Calculated properties

r²SCAN predicts that layered perovskite Sr2TiO4 (+1% uniaxial strain parallel to [100]) has a lattice parameter c of 12.58 angstrom, a ρ_calc of 4.957 g/cc, a mean distance to the closest neighbouring atom of 2.112 angstrom, a d_min(O–first shell) of 1.944 angstrom, a distance from O to its farthest first-shell neighbor of 1.986 angstrom and an average strain perpendicular to the loading direction of -0.218 %. Experimentally, unstrained Sr2TiO4 (I4/mmm) has a density of 4.7 g/cm³. Experimentally, unstrained Sr2TiO4 (K2NiF4 type, I4/mmm) has a = 3.886, c = 12.597 Å.
r2SCAN+rVV10 predicts that WN [I4/mmm] has a mean density of states in a window of roughly ±0.2 eV centred on EF of 0.384 states/eV per atom and a Fermi-surface average of vF of 3.734 10⁵ m/s.
GGA-PBEsol gives chalcopyrite-type ZnSnSb2 (under an applied pressure of 2 GPa) a mean atomic volume of 29.9 Å³/atom.
PBE+D3(BJ) gives ZrTe2 [P-3m1] (ε_biax = -0.75% in the (0001) plane) a mean atomic volume of 28.0 Å³/atom.
r²SCAN gives TiTa [Pmm2] a mean density of states in a window of roughly ±0.2 eV centred on EF of 1.165 states/eV per atom.
MACE-MPA-0 (machine-learned potential) predicts that Sn2RuTaO6 [Pmm2] has a formation energy of -1.71 eV atom⁻¹.
rigid-ion Morse (force field) predicts that ZrO2 [Pbcn] has a mean atomic volume of 12.6 Å³/atom. When ZrO2 (P21/c) is measured, the volume is 11.74 Å³/atom (diffraction).
GGA-PBE predicts that ordered Ge0.25Si0.75O2 [P312] has an energy relative to the P3 ordering of -0.716 meV/atom.
r²SCAN predicts that Zr5CuSn3 [P63/mcm] (-1.5% uniaxial strain parallel to [0001]) has a mean density of states in a window of roughly ±0.4 eV centred on EF of 0.726 states/eV per atom, a strain energy Es of 3.084 meV/atom and a σ_uniaxial (tensile > 0) of -3.060 GPa.
AM05 gives Pd3P [Pnma] (+1.6% uniaxial strain along [010], other dimensions held) a mean density of states in a window of roughly ±0.4 eV centred on EF of 0.387 states/eV per atom.
r²SCAN gives ordered CdS0.8Se0.2 [Cm] (ε_biax = +1% in the (010) plane) a me* of 0.14 m₀.
HSE06@PBE gives Na3SbS4 [P-421c] (under an applied pressure of 3 GPa) a calculated band gap Eg of 2.91 eV.